Calculated properties

triclinic Na₂FeU₂(C₂O₄)₆·4H₂O [P-1, no. 2] / r2SCAN+U shifted to the HSE06 gap / long-wavelength refractive index: 1.70 / electronic dielectric constant: 2.89 / refractive index at a wavelength of 589 nm: 1.74 / long-wavelength Δn: 0.080 / optical birefringence at 589 nm: 0.095 / direct optical absorption onset E<sub>onset</sub> at 1 μm⁻¹: 2.98 eV
monoclinic C<sub>12</sub>H<sub>8</sub>N<sub>2</sub>O<sub>5</sub> [C2/c, no. 15] / r2SCAN+rVV10 shifted to the HSE06 gap / refractive index n at 29° from [100] (λ = 589 nm): 1.63 / refractive index along the b axis at 589 nm: 1.99 / refractive index at 31° from [001] at a wavelength of 589 nm: 2.41
Ag2Rh3O8 [C2/m] / r2SCAN / saturation magnetization: 0.067 T / spin polarization of the density of states at the Fermi level: -43 %
orthorhombic intermetallic Au<sub>3</sub>Ga<sub>2</sub>Al [Pmmn, no. 59] / r2SCAN / Au 5d orbital occupancy per atom: 9.6 / Au 5d-band center vs. E<sub>F</sub> (occupied states): -5.57 eV / Ga 4s orbital occupancy per atom: 1.3 / Ga 4s-band center vs. E<sub>F</sub> (occupied states): -6.57 eV / Ga 4p orbital occupancy per atom: 2.2 / Ga 4p-band center vs. E<sub>F</sub> (occupied states): -4.47 eV
orthorhombic intermetallic Ca<sub>6</sub>Ag<sub>5</sub>In [Cmmm, no. 65] / r2SCAN / Ag 4d orbital occupancy per atom: 9.9 / Ag 4d-band center vs. E<sub>F</sub> (occupied states): -4.92 eV / In 5s orbital occupancy per atom: 1.7 / In 5s-band center vs. E<sub>F</sub> (occupied states): -5.30 eV / In 5p orbital occupancy per atom: 3.5 / In 5p-band center vs. E<sub>F</sub> (occupied states): -1.29 eV
rhombohedral intermetallic Ca<sub>2</sub>Mg<sub>2</sub>Al<sub>15</sub> [R-3m, no. 166] / r2SCAN / plasma frequency: 5.41 eV / Fermi velocity v<sub>F</sub> (rms): 7.35 ×10⁵ m/s / resistivity–mean free path product (ρλ): 13.4 ×10⁻¹⁶ Ω m² / minimum unscreened plasma frequency: 5.12 eV / largest principal value of ω<sub>p</sub>: 5.95 eV / product of resistivity and electron mean free path along the most favourable axis: 11.4 ×10⁻¹⁶ Ω m²
orthorhombic yttrium molybdenum oxide Y<sub>2</sub>Mo<sub>3</sub>O<sub>12</sub> [Pba2, no. 32] / HSE06 / calculated band gap: 5.0 eV; vs experiment: Y2Mo3O12 (phase not stated): optical gap 4.1 eV (undoped, sol-gel sample, absorbs water, optical absorption)
orthorhombic intermetallic Hf<sub>6</sub>ZrAl [Amm2, no. 38] / r2SCAN / absolute value of the nuclear quadrupole coupling constant of aluminum: 2.65 MHz / highest-frequency Al NQR line: 0.790 MHz
Li2MnAlS4 [P2/m] / r2SCAN / heat of formation: -1.3 eV atom⁻¹
orthorhombic strontium magnesium bismuth antimonide Sr<sub>2</sub>MgBiSb [Cmc2<sub>1</sub>, no. 36] / r2SCAN+rVV10 / Sb 5p orbital occupancy per atom: 4.9 / antimony 5p band centre (filled states only, valence band top at zero): -1.55 eV
triclinic barium vanadium fluoride Ba<sub>2</sub>V<sub>3</sub>F<sub>12</sub> [P-1, no. 2] / r2SCAN+U / pressure coefficient of the band gap dE_g/dP: 3.4 meV/GPa / calculated slope of E<sub>g</sub> versus the natural logarithm of volume: -0.19 eV / calculated a<sub>V</sub> (lowest direct gap): -0.18 eV / logarithmic derivative of the magnetic moment with respect to volume: 0.02 / incompressibility K: 54.0 GPa
monoclinic barium silver nickel fluoride BaAg<sub>2</sub>NiF<sub>6</sub> [P2<sub>1</sub>/c, no. 14] / r2SCAN+U / d<sub>NN</sub>(Ni–F): 1.98 Å / d<sub>NN</sub>(Ag–F): 2.36 Å / d<sub>NN</sub>(Ba–F): 2.53 Å
monoclinic strontium ytterbium niobium oxide Sr<sub>2</sub>YbNbO<sub>6</sub> [P2<sub>1</sub>/c, no. 14] / r2SCAN / Yb 5d orbital occupancy per atom: 1.3 / ytterbium 5d band centre (filled states only, valence band top at zero): -2.93 eV / Yb 4f orbital occupancy per atom: 13 / ytterbium 4f band centre (filled states only, valence band top at zero): -1.24 eV / Nb 4d orbital occupancy per atom: 2.5 / niobium 4d band centre (filled states only, valence band top at zero): -3.89 eV
tetragonal intermetallic Sc<sub>4</sub>Ni<sub>3</sub>Ga<sub>16</sub> [P4/mmm, no. 123] / r2SCAN / V<sub>zz</sub> at the Sc nucleus: 1.39 ×10²¹ V/m² / asymmetry parameter of the electric field gradient at Sc: 0.46 / absolute value of the nuclear quadrupole coupling constant of scandium: 7.38 MHz / highest-frequency Sc NQR line: 1.55 MHz
rhombohedral intermetallic ScZr<sub>3</sub>Ni<sub>8</sub> [R3m, no. 160] / r2SCAN / V<sub>zz</sub> at the Sc nucleus: -0.47 ×10²¹ V/m² / asymmetry parameter of the electric field gradient at Sc: 0.00 / absolute value of the nuclear quadrupole coupling constant of scandium: 2.51 MHz / highest-frequency Sc NQR line: 0.537 MHz
monoclinic iron niobium selenide FeNb<sub>2</sub>Se<sub>6</sub> [C2/m, no. 12] / r2SCAN+rVV10 / C<sub>46</sub>: -6.9 GPa
triclinic iron aluminum germanide Fe<sub>3</sub>Al<sub>2</sub>Ge<sub>3</sub> [P-1, no. 2] / r2SCAN / d<sub>NN</sub>(Fe–Ge): 2.32 Å / d<sub>NN</sub>(Fe–Al): 2.39 Å
monoclinic bismuth magnesium fluoride BiMgF<sub>5</sub> [C2/c, no. 15] / r2SCAN / C<sub>46</sub>: -13.3 GPa
orthorhombic lanthanum zinc germanide La<sub>2</sub>Zn<sub>5</sub>Ge [Cmcm, no. 63] / r2SCAN (remark: metallic, and in good metals electrons carry most of the heat) / Pugh's ratio B/G: 1.68 / longitudinal wave speed c<sub>L</sub>: 4.42 km/s / transverse sound velocity: 2.55 km/s / mean acoustic wave velocity: 2.83 km/s / T<sub>D</sub>: 308 K / minimum lattice thermal conductivity: 0.71 W/m-K
monoclinic potassium titanium oxide K<sub>2</sub>Ti<sub>4</sub>O<sub>9</sub> [C2/m, no. 12] / HSE06 / calculated minimum vertical gap between the valence and conduction bands: 4.88 eV / calculated E<sub>gap</sub> with SO coupling: 4.81 eV; vs experiment: band gap 3.54 eV (optical absorption edge)
KH2PO4 [Fdd2] / r2SCAN / C<sub>11</sub>: 41.9 GPa / C<sub>12</sub>: 28.8 GPa / C<sub>13</sub>: 14.7 GPa / C<sub>22</sub>: 42.8 GPa / C<sub>23</sub>: 14.7 GPa / C<sub>33</sub>: 58.0 GPa
hexagonal AgBrFRb [P-6m2, no. 187] / r2SCAN with spin–orbit coupling / band gap E<sub>g</sub> including spin-orbit coupling (r2SCAN): 1.71 eV
tetragonal scandium nickel ruthenium boride ScNiRu<sub>2</sub>B [P4/mmm, no. 123] / r2SCAN / average Bader volume of Sc: 9.9 Å3 / average Bader volume of Ni: 12.8 Å3 / average Bader volume of Ru: 17.6 Å3 / average Bader volume of B: 6.8 Å3
rhombohedral cesium lithium rhodium fluoride Cs<sub>2</sub>LiRh<sub>3</sub>F<sub>12</sub> [R-3m, no. 166] / r2SCAN / conduction-band density-of-states effective mass: 14 m0 / N<sub>c</sub> at room temperature: 1.4e+21 cm^-3 / energy of the next conduction band above the lowest one: 0.00 eV / effective mass of holes: 11 m0 / effective hole mass for density of states calculations: 13 m0 / effective density of states for holes at room temperature: 1.1e+21 cm^-3